MACE-MPA-0 (machine-learned potential) predicts that In₃NP₂ (space group Pm) has a volume of 22.4 Å³ per atom.
vdW-DF gives the (100) facet of indium gallium aluminum arsenide In₂GaAl₃As₆ (space group C2/m) (slab thickness = 20.4 Å) (remark: doubtful: it includes the strain energy of another functional's geometry) a surface energy of 0.36 J/m².
GGA-PBE predicts that a chlorine substitutional on selenium (next to 1 Hf and 2 Ta) in a sheet of hafnium tantalum selenide HfTaSe₄ (12.5% Cl-doped, at an in-plane biaxial strain of -3%) has a height between the outermost atoms of 3.562 Å, a mean distance from the doped site to its 3 nearest neighbours of 2.641 Å and a change in area per atom of 0.000 %.
GGA-PBEsol gives a cadmium substitutional on indium in a sheet of indium gallium selenide InGaSe₂ (25% Cd substitution) a height between the outermost atoms of 5.035 Å, a mean distance from the doped site to its 4 nearest neighbours of 2.608 Å and a change in area per atom of 2.746 %.
rev-vdW-DF2 predicts that the (112̄0) facet of Al₃PAs₂ (space group P3m1) (slab thickness = 9.9 Å) has an electron affinity of 4.75 eV.
GGA-PBEsol gives a tungsten substitutional on tantalum in tantalum oxide Ta₂O₅ (space group Cmmm) (25% W substitution) (remark: doubtful) a net spin moment of the cell of 0.306 μB and a largest spin moment on one atom of 0.104 μB.
DFT-LDA predicts that Bi substituting for Ti in HfZrTi2N4 (space group P-1) (1 in 8) has a density of states within about 0.4 eV of the Fermi level of 0.375 states/eV per atom.
r2SCAN meta-GGA predicts that the (001) facet of indium chloride InCl (space group Cmcm) (slab thickness = 6.8 Å) has an ionization potential of 5.39 eV.
SCC-DFTB (tight binding) predicts that the (0001) facet of 4H-Ag (space group P6₃/mmc) (slab thickness = 16.9 Å) has a surface energy of 1.07 J/m². Experiment gives Ag (Fm-3m) a mean surface energy of 1.14 J/m² (crystal-vapor).
GGA-PBEsol gives a zinc substitutional on indium in Hf₂InC MAX phase (space group P6₃/mmc) (1 out of 8) a lattice constant a of 3.279 Å, a lattice constant c of 14.67 Å, a mean distance from the doped site to its 12 nearest neighbours of 3.172 Å and a change in volume per atom of -0.696 %.
GGA-PBEsol predicts that the (010) surface of AuCu3Sn4 (space group C2/m) (6.3 Å film) has a work function of 4.44 eV.
DFT-LDA gives a neutral aluminum-site vacancy in silver aluminum gallium telluride Ag₂AlGaTe₄ (space group I4̄) (32 atoms per supercell) a theoretical widest gap near the Fermi level of 0.602 eV and a theoretical gap between filled and empty levels of 0.000 eV.
GGA-PBE gives a carbon substitutional on nitrogen in Ti₂NBr (space group P6̄m2) ((0001) biaxial strain ε_∥ = -1% (ordered-cell indexing), 1 of 9 sublattice sites) a density of states within about 0.4 eV of the Fermi level of 0.574 states/eV per atom.
r2SCAN meta-GGA predicts that the lead telluride PbTe (space group P6₃/mmc) has a volume of 35.5 Å³ per atom. Experimentally, PbTe (Fm-3m) has a volume of 33.73 Å³/atom (diffraction).
PET-MAD-S 1.6 (machine-learned potential) gives the magnesium zinc sulfide MgZn₄S₅ (space group R3m) a volume of 20.2 Å³ per atom.
HSE06@PBE predicts that the (112̄0) facet of lead cadmium sulfide PbCdS₂ (space group R3̄m) (slab thickness = 6.0 Å) has a theoretical smallest direct gap of 1.145 eV.
PET-MAD-S 1.6 (machine-learned potential) predicts that neutral palladium on the tin site in intermetallic La₂Pd₂ZnSn (space group Pc) (24-atom cell, μ_i = μ_i(pure element)) (remark: doubtful: it relaxed to a cell whose proportions differ from the given one's by over 8%) has a defect formation energy of 0.26 eV.
GGA-PBE predicts that the (001) facet of WGeSi (space group Cmcm) (slab thickness = 9.3 Å) has a mean distance to the nearest neighbour of 2.559 Å, a distance between the film's outermost nuclei of 7.600 Å and a shortest distance between two atoms of 2.528 Å.
r2SCAN+D3(BJ) gives a 2D slab of GeAs2-type SiP₂ (number of layers: 1) a mean electron mass of 0.26 electron masses.
GGA-PBEsol gives the (001) facet of η-AuSn₄ (space group Ccce) (slab thickness = 6.6 Å) a work function of 4.06 eV.
rVV10 gives a neutral S-on-As antisite in AsSbS3 (space group C2/m) (30-atom cell) a theoretical widest gap near the Fermi level of 0.585 eV and a theoretical gap between filled and empty levels of 0.000 eV. Measurements on AsSbS3 (amorphous) find an optical gap of 1.87 eV (film, 298 K, indirect allowed Tauc fit, after 532 nm laser illumination, optical transmission).
GGA-PBEsol gives SbPO₄ (space group P2₁/m) a shortest distance between two atoms of 1.527 Å.
HSE06 hybrid DFT gives Al₂NP (space group P3m1) a theoretical widest gap near the Fermi level of 0.284 eV and a theoretical gap between filled and empty levels of 0.284 eV.
GGA-PBEsol predicts that a neutral titanium-site vacancy in titanium arsenide TiAs (space group P6₃/mmc) (32 atoms per supercell) has a density of states within about 0.4 eV of the Fermi level of 0.543 states/eV per atom.
r2SCAN+D3(BJ) predicts that a 2D slab of Mo₃S₄SeTe (space group Cm) (2 ML) (remark: doubtful) has an electron affinity of 3.87 eV.
r2SCAN meta-GGA predicts that the titanium niobium oxide TiNbO₄ (space group Pnc2) has a density of states within about 0.4 eV of the Fermi level of 0.440 states/eV per atom, a spin polarisation near the Fermi level of 77.15 % and a largest spin moment on one atom of 0.510 μB.
SCAN predicts that an antimony substitutional on magnesium in strontium magnesium arsenide SrMg₂As₂ (space group P3̄m1) ((0001) biaxial strain ε_∥ = -3% (ordered-cell indexing), 1 of 12 sublattice sites) (remark: doubtful: it includes the strain energy of another functional's geometry) has a substitution energy of 3.23 eV.
HSE06+D3(BJ) predicts that a sheet of Sb4S3Se3 (space group Pm) (2 layers) has a theoretical band gap of 1.48 eV. When Sb4S3Se3 (alloy, Pnma) is measured, the band gap is 1.33 eV (nanostructure, optical absorption).
PET-OMAD-S (machine-learned potential) predicts that the (001) facet of intermetallic Au₄Ag (space group Immm) (slab thickness = 22.1 Å) has a surface energy of 1.16 J/m².
MACE-MPA-0 (machine-learned potential) predicts that neutral gold on the indium site in intermetallic Au₂InGa₂ (space group P6₃/mmc) (30-atom cell, μ_i = μ_i(pure element)) has a defect formation energy of 0.55 eV.
PET-OMat-S (machine-learned potential) gives intermetallic TiCuAl₃ (space group P3m1) a lowest optical phonon at the zone centre (negative if imaginary) of 126.0 cm⁻¹.
DFT-LDA gives the (010) facet of Ge₂Sb₂Te₅ (space group Cm) (slab thickness = 12.0 Å) an electron affinity of 4.32 eV.